At the CAM-B3LYP level, Mg2Zn3Te2O3 (space group P1) shows a calculated smallest direct gap of 4.294 eV. At the HSE06 level, Sr4NbSb3O14 (space group Cm) (+2% isotropic strain within the (001) plane) shows a calculated smallest direct gap of 2.022 eV. At the HSE06@PBE level, gamma-Ge2SiN4 (biaxially strained by -2.25% in the (001) plane, cell otherwise fixed) shows a calculated smallest direct gap of 2.964 eV. At the r2SCAN+D3(BJ) level, C16H48Ge4Ga2P2 (space group P-1) shows a calculated smallest direct gap of 4.423 eV. According to r²SCAN, Sc2GeO5 (space group C2/c) has a calculated smallest direct gap of 4.972 eV. According to GW (G0W0 from PBE), YTaO4 (space group P-4m2) has a calculated smallest direct gap of 4.072 eV. Experimentally, YTaO4 (C2/c) has an optical gap of 5.0 eV (single crystal, absorption edge from Tauc plots of polarized transmittance). At the PBEsol+D3 level, KCd2F5 (space group Immm) shows a calculated smallest direct gap of 3.345 eV. According to vdW-DF-C09, K6GaBAs4 (space group C2) has a calculated smallest direct gap of 1.349 eV. At the HSE06+D3 level, CO2 (space group Pbcn) shows a calculated smallest direct gap of 8.351 eV. At the rev-vdW-DF2 level, Ca2Li2STeF2 (space group P4mm) shows a calculated smallest direct gap of 2.231 eV. According to TASK, chalcopyrite AgGaS2 (space group I-42d) has a calculated smallest direct gap of 2.297 eV. Measurements on it find a band gap of 2.7 eV (77 K, photoluminescence excitation). According to HSE06, ZnBiAsO5 (space group P-1) (on the lattice of MnBiAsO5) has a calculated smallest direct gap of 4.858 eV. At the HSE06 level, SiN2 (space group Pa-3) (under uniaxial strain of +2.4% in the [001] direction, other dimensions fixed) shows a calculated smallest direct gap of 7.222 eV, an energy relative to the unstrained cell of 9.413 meV/atom and a uniaxial stress, positive in tension of 17.29 GPa. According to rVV10, CB4Cl6O (space group R3m) (at 2 GPa) has a calculated smallest direct gap of 3.893 eV. According to r²SCAN, MgBe3SeTe3 (space group Amm2) has a calculated smallest direct gap of 1.916 eV. According to DD-PBE0, Cs2TlAlCl6 (space group Fm-3m) has a calculated smallest direct gap of 6.442 eV. According to HSE06+D3, As2SSe2 (space group R-3m) has a calculated smallest direct gap of 0.959 eV. At the DD-r2SCANH level, BaAl2TiO6 (space group R-3) (with the lattice vectors of BaAl2HfO6) shows a calculated smallest direct gap of 6.064 eV and a median energy of the optical transitions of 11.87 eV. According to SCAN0, PdGa2F8 (space group C2/m) has a calculated smallest direct gap of 4.024 eV. At the GW (G0W0 from HSE06) level, Mg3BN3 (space group P4/mmm) shows a calculated smallest direct gap of 2.285 eV. At the HSEsol level, C13H6S12 (space group P-1) shows a calculated smallest direct gap of 1.943 eV. At the WC level, Mg2SnSe4 (space group I-42m) shows a calculated smallest direct gap of 1.536 eV. At the SCC-DFTB+LJ (tight binding) level, C26H34N4 (space group P-1) (at p = 1 GPa) shows a calculated smallest direct gap of 2.010 eV. At the PBEsol0 level, Mg3Cd3Se5Te (space group P3m1) shows a calculated smallest direct gap of 1.918 eV. According to evGW0@PBEsol, SrCaSnO4 (space group Cmcm) has a calculated smallest direct gap of 4.916 eV. According to PBEsol, In3Y4BN8 (space group P3m1) (on the lattice of Ga3Y4BN8) has a calculated smallest direct gap of 0.788 eV. At the HSE06+D3 level, C4H6N4O3S2 (space group P-1) (at p = 2 GPa) shows a calculated smallest direct gap of 4.458 eV. At the QSGW level, CaSnC2O6 (space group R-3) (-1.5% isotropic strain within the (0001) plane) shows a calculated smallest direct gap of 6.526 eV. At the Hartree-Fock level, Pt8SeS7 (space group P1) ([010] axis strained uniaxially by -1.6%) (remark: doubtful) shows a calculated smallest direct gap of 9.367 eV. According to r²SCAN, NaAuC2 (space group P4/mmm) has a calculated smallest direct gap of 1.374 eV. According to GW (G0W0 from r2SCAN), Ba3Sn2GeF18 (space group R32) has a calculated smallest direct gap of 10.04 eV and a median energy of the optical transitions of 18.97 eV. According to HSE03, Ba2La2ZnW2O12 (space group R-3) has a calculated smallest direct gap of 4.534 eV. Experiment gives it a band gap of 3.75 eV (powder, diffuse reflectance).